MoMnFeAl in P4mm, +1.2% biaxial strain in the (100) plane by LAK → volume 13.1 Å³/atom
In2SnI4 in C2/m, at 1 GPa by HSE06 → volume 38.4 Å³/atom
L12 TiRh3, +1.5% [001] uniaxial strain by PET-OMAD-S (machine-learned potential) → volume 13.8 Å³/atom; vs experimental value: unstrained TiRh3 (Pm-3m): volume = 13.96 Å³/atom (diffraction)
silver copper silicide (Ag2CuSi) in P4/mmm by r2SCAN → volume 15.3 Å³/atom
YCuNiP2 in I-4m2 by HSE06 → volume 14.5 Å³/atom
CdHgSTe in Pmm2, -0.8% biaxial strain parallel to (001) by r2SCAN → volume 30.0 Å³/atom
ScSbO4 in Cmmm by MACE-MPA-0 (machine-learned potential) → volume 12.3 Å³/atom
bismuth indium selenide (BiInSe3) in P2_1/m by PET-OMat-S (machine-learned potential) → volume 29.5 Å³/atom
bromellite (beryllia), +2% biaxial strain parallel to (10-10) by WC → volume 7.1 Å³/atom; vs experimental value: unstrained BeO (P63mc): volume = 6.90 Å³/atom (diffraction)
Ag-Ta-Nb-Mo compound AgTaNbMo3 in Cmm2 by HSE06 → volume 16.5 Å³/atom
magnesium mercury zinc telluride (Mg2HgZn3Te6) in P3m1 by PET-OMat-S (machine-learned potential) → volume 32.4 Å³/atom
RuAsSe in P21/c by PET-MAD-S 1.6 (machine-learned potential) → volume 17.7 Å³/atom
BiSbSe3 in P2_1/m by PBEsol → volume 29.3 Å³/atom
NaLi2Nb3O6 in Cm by PBEsol → volume 10.1 Å³/atom
Hf3SeS in Cmcm by HSE06 → volume 20.8 Å³/atom
Ru-Rh compound RuRh in I4_1/amd by PBEsol → volume 13.4 Å³/atom
V3PdCu in Fmm2 by HSE06 → volume 13.1 Å³/atom
Ti2N2O in Cmc2_1 by r2SCAN → volume 16.4 Å³/atom
K2NiF4-type C2S in I4/mmm by PBEsol → volume 10.5 Å³/atom; vs experimental value: Ca2SiO4 (P21/c): volume = 12.38 Å³/atom (diffraction)
dihafnium silicide (Hf2Si) in I4/mcm by r2SCAN → volume 18.5 Å³/atom
Ba2Ir2CoRhB4 in C222 by rev-vdW-DF2 → volume 16.8 Å³/atom
gold vanadium telluride (Au3VTe4) in P-43m by HSE06 → volume 31.3 Å³/atom
Ta-Pd compound TaPd3 in R-3m by HSE06 → volume 15.2 Å³/atom; vs experimental value: TaPd3 (I4/mmm): volume = 15.01 Å³/atom (diffraction)
Sr-Co-Al compound SrCo2Al9 in P6/mmm by r2SCAN → volume 17.3 Å³/atom
indium bismuth antimonide (In4Bi3Sb) in I4mm by PBEsol → volume 28.8 Å³/atom
Y2In2Se5S in Cm by r²SCAN+D3(BJ)-ATM → volume 28.3 Å³/atom
lead cadmium tin selenide (PbCdSn2Se4) in Pmmm by LDA → volume 25.2 Å³/atom
Hf-Sc-Zn compound HfScZn2 in Fm-3m by HSE06 → volume 18.4 Å³/atom
TaCrC in P3m1 by AM05 → volume 11.6 Å³/atom
copper germanium sulfide (Cu2GeS3) in Imm2, +2.4% [001] uniaxial strain by HSE06 → volume 18.8 Å³/atom
ScNiZn4 in P-6m2 by LDA → volume 13.9 Å³/atom
cesium magnesium hydride (CsMgH3) in R-3m by r²SCAN+SOC → volume 16.6 Å³/atom